Calculated properties

Crystal  Symmetry  System  Theory  Calculated band gap [eV]  measured
cubic LaAlO<sub>3</sub>  -  -  hybrid DFT (HSE06)  4.90  LaAlO3 (R-3c): band gap = 5.6 eV (single crystal, optical measurement)
ilmenite-type NaNbO<sub>3</sub>  -  -  DFT (PBEsol)  4.11  NaNbO3 (Pbcm): optical gap = 3.5 eV (at an unstated temperature, by electron energy-loss spectroscopy, on a polycrystal)
(0001) A-La<sub>2</sub>O<sub>3</sub> surface  -  18.6 Å thick layer  PBEsol0  6.08  bulk La2O3 (P-3m1): band gap = 6.0 eV (indirect, approximate)
trigonal GeSiC<sub>2</sub>  P3m1  -  HSE06@PBE  3.17  -